Hf6Pd16Al7 (Fm-3m) / r2SCAN / magnetic moment 0.00 μB/atom
FePd (P-3m1) / r2SCAN / magnetic moment 1.70 μB/atom [measured: FePd (alloy, Fm-3m): saturation moment per atom 1.685 μB (magnetic induction)]
orthorhombic AlAs2CuRb2 (Ibam) / HSE06 / computed minimum direct band gap 1.38 eV / computed band gap including spin-orbit coupling 1.31 eV
CsBa4O4 (I4/m) / r2SCAN / formation energy per atom -2.33 eV per atom
cubic BiMnPt (F-43m) / r2SCAN+rVV10 / maximum local magnetic moment 4.22 μ_B / μ_0M_s 0.77 T / spin polarization ratio at the Fermi energy (absolute value) 24 % / energy of the lowest non-ferromagnetic order relative to the ferromagnetic state 98 meV per magnetic atom
trigonal AsBCaO5 (P31), neutral vacancy on the O sublattice / r2SCAN / total magnetic moment difference (cell with one vacancy minus perfect cell) 0.00 μ_B
B20 cobalt monosilicide, As at infinite dilution / r2SCAN / dissolution energy of arsenic 0.64 eV / dissolution energy of arsenic at saturation 1.05 eV / As-induced volume change per dopant atom 3.1 Å^3 / heat of solution at saturation minus that from the element 0.42 eV
cubic O6OsTa (Fm-3m) / r2SCAN / magnetic moment 0.00 μB/atom
orthorhombic Ba3MgSn3 (Pmmn) / r2SCAN / V/N 37.2 Å³ per atom
monoclinic strontium yttrium tantalate (P21/c) / r2SCAN / computed minimum direct band gap 4.46 eV [measured: optical gap 4.7 eV (at room temperature, from the onset of optical absorption)]
monoclinic Bi6GdGe5SbTe14 (Cm), (13-3) face / r2SCAN+rVV10 (remark: perhaps lowered by a distortion) / surface energy 0.42 J/m2
Er2RhSi3 (P63/mmc) / r2SCAN+rVV10 (remark: 4f moments left out) / magnetic moment 0.00 μB/atom
Sr3MnTi4O12 (P42/nmc) / r2SCAN+U (remark: the magnetic order is undecided) / magnetic moment 0.25 μB/atom
monoclinic CdO24Si12 (Pm) / r2SCAN / magnetic moment 0.00 μB/atom
Ca2Ag5 (Ibam) / r2SCAN / magnetic moment 0.00 μB/atom
orthorhombic Be2C2Ti (Pnnm) / r2SCAN / V/N 9.1 Å³ per atom